Formula & Space group & Case & lab value & Functional & Remark & Result \\
\hline
monoclinic IrPtSi$_{2}$ & P2$_{1}$/m, No. 11 & neutral Ir monovacancy, 32 atoms per supercell & - & PW91 & - & density of states within about 0.4 eV of the Fermi level 0.182 states/eV per atom \\
cubic Si$_{4}$Ge$_{3}$C & P$\bar{4}$3m, No. 215 & - & - & RPBE & - & density of states within about 0.4 eV of the Fermi level 0.091 states/eV per atom \\
Co2Cu & P-3m1 & - & - & GGA-PBE & - & density of states within about 0.4 eV of the Fermi level 0.814 states/eV per atom; spin polarisation near the Fermi level -55.80 %; largest spin moment on one atom 1.581 μB \\
tetragonal Nb$_{4}$CoP & P4/mcc, No. 124 & - & - & GGA-PBE & - & density of states within about 0.4 eV of the Fermi level 0.913 states/eV per atom \\
orthorhombic Rb$_{2}$K$_{3}$Ba$_{3}$ & Pmma, No. 51 & neutral Rb monovacancy (14-fold site), 32 atoms per supercell & - & GGA-PBEsol & - & density of states within about 0.4 eV of the Fermi level 1.224 states/eV per atom \\
hexagonal Mn$_{3}$Sn & - & substitutional Al on the Sn site, 1 out of 6 & - & GGA-PBEsol & - & density of states within about 0.4 eV of the Fermi level 1.337 states/eV per atom; spin polarisation near the Fermi level 29.55 %; net spin moment of the cell 30.05 μB; largest spin moment on one atom 1.688 μB \\
monoclinic Zr$_{3}$WCoRuSi$_{3}$ & Pm, No. 6 & - & - & WC & - & density of states within about 0.4 eV of the Fermi level 0.502 states/eV per atom \\
trigonal HfTaTe$_{4}$ & P$\bar{3}$m1, No. 164 & - & - & GGA-PBE & - & density of states within about 0.4 eV of the Fermi level 0.451 states/eV per atom \\
tetragonal TaW$_{3}$Si$_{8}$ & P4/mmm, No. 123 & neutral interstitial O, 24 atoms per supercell & - & GGA-PBEsol & - & density of states within about 0.4 eV of the Fermi level 0.194 states/eV per atom \\
trigonal In$_{2}$GaTe$_{2}$Se & P3m1, No. 156 & substitutional Pb on the In site (next to 6 Te), x_Pb = 12.5% & - & optB86b-vdW & - & density of states within about 0.4 eV of the Fermi level 0.408 states/eV per atom \\
tetragonal PbSiGe$_{2}$ & P$\bar{4}$m2, No. 115 & - & - & vdW-DF-cx & - & density of states within about 0.4 eV of the Fermi level 0.112 states/eV per atom \\
SnWS$_{4}$ & - & sheet & - & GGA-PBE & - & density of states within about 0.4 eV of the Fermi level 0.311 states/eV per atom \\
hexagonal TaNbS$_{2}$Se$_{2}$ & P$\bar{6}$m2, No. 187 & substitutional Sb on the Nb site, 1 out of 4 & - & LDA & - & density of states within about 0.4 eV of the Fermi level 0.541 states/eV per atom \\
orthorhombic Ti$_{3}$CoPd$_{2}$Ge$_{3}$ & Amm2, No. 38 & - & - & revTPSS & - & density of states within about 0.4 eV of the Fermi level 0.724 states/eV per atom \\
MoAlB MAB phase & - & substitutional Ga on the Al site, x_Ga = 25% & - & r²SCAN & - & density of states within about 0.4 eV of the Fermi level 0.208 states/eV per atom \\
Ba2YCu3O8 & P4/mmm & neutral Cu vacancy (6-fold site), 28-atom cell & - & LDA & - & density of states within about 0.4 eV of the Fermi level 0.687 states/eV per atom \\
monoclinic TiIrSi$_{2}$ & P2$_{1}$/m, No. 11 & - & - & LAK & - & density of states within about 0.4 eV of the Fermi level 0.477 states/eV per atom \\
orthorhombic PtCo$_{3}$ & Cmmm, No. 65 & - & - & GGA-PBEsol & - & density of states within about 0.4 eV of the Fermi level 1.149 states/eV per atom; spin polarisation near the Fermi level -60.12 %; largest spin moment on one atom 1.833 μB \\
Hf2TiVN4 & P2/m & Sn substituting for V, 1 in 4 & - & GGA-PBEsol & - & density of states within about 0.4 eV of the Fermi level 0.386 states/eV per atom; spin polarisation near the Fermi level -0.46 %; net spin moment of the cell 1.674 μB; largest spin moment on one atom 1.467 μB \\
hexagonal MgMn$_{6}$Ge$_{6}$ & P6/mmm, No. 191 & - & ordered moment = 2.02 μB (for Mn, 1.4 K, neutron powder diffraction) & r²SCAN & - & density of states within about 0.4 eV of the Fermi level 0.432 states/eV per atom; largest spin moment on one atom 2.534 μB \\
tetragonal KIr$_{4}$O$_{8}$ & I4/m, No. 87 & substitutional F on the O site (site 2 of 2), x_F = 12.5% & - & GGA-PBE & - & density of states within about 0.4 eV of the Fermi level 0.464 states/eV per atom \\
Heusler TiCo2Sn & Fm-3m & In substituting for Sn, 1 in 8 & - & r²SCAN & - & density of states within about 0.4 eV of the Fermi level 0.296 states/eV per atom; spin polarisation near the Fermi level 63.91 %; net spin moment of the cell 15 μB; largest spin moment on one atom 1.217 μB \\
monoclinic Pd$_{7}$Ga$_{3}$ & C2/m, No. 12 & substitutional In on the Pd site (site 4 of 4), x_In = 7.14% & - & optB86b-vdW & - & density of states within about 0.4 eV of the Fermi level 0.327 states/eV per atom \\
TaNb2CN2 & P3m1 & - & - & LDA & - & density of states within about 0.4 eV of the Fermi level 0.386 states/eV per atom \\
PdCo5 & P-6m2 & - & - & GGA-PBEsol & - & density of states within about 0.4 eV of the Fermi level 0.990 states/eV per atom; spin polarisation near the Fermi level -60.39 %; largest spin moment on one atom 1.799 μB \\
IrCuAl2 & P4/mmm & Zn substituting for Al, 25% Zn & - & GGA-PBEsol & - & density of states within about 0.4 eV of the Fermi level 0.280 states/eV per atom \\
tetragonal ThAl$_{4}$C$_{4}$ & I4/m, No. 87 & neutral C monovacancy, 27 atoms per supercell & - & GGA-PBEsol & - & density of states within about 0.4 eV of the Fermi level 0.169 states/eV per atom \\
cubic CsK & Pm$\bar{3}$m, No. 221 & - & - & WC & doubtful: the pseudopotential, basis or grid may have caused an error & density of states within about 0.4 eV of the Fermi level 0.714 states/eV per atom; energy of mixing from Cs and K in the Im-3m structure -20.28 meV/atom \\
MoB & I41/amd & (110) surface, 6.5 Å film & - & LDA & - & density of states within about 0.4 eV of the Fermi level 0.500 states/eV per atom \\
tetragonal LaPd$_{2}$As$_{2}$ & I4/mmm, No. 139 & - & - & r²SCAN & - & density of states within about 0.4 eV of the Fermi level 0.313 states/eV per atom \\
4Hc-tantalum diselenide & - & - & - & LDA & doubtful & density of states within about 0.4 eV of the Fermi level 0.662 states/eV per atom \\
monoclinic Ta$_{2}$GeSi$_{3}$ & C2, No. 5 & - & - & GGA-PBEsol & - & density of states within about 0.4 eV of the Fermi level 0.315 states/eV per atom \\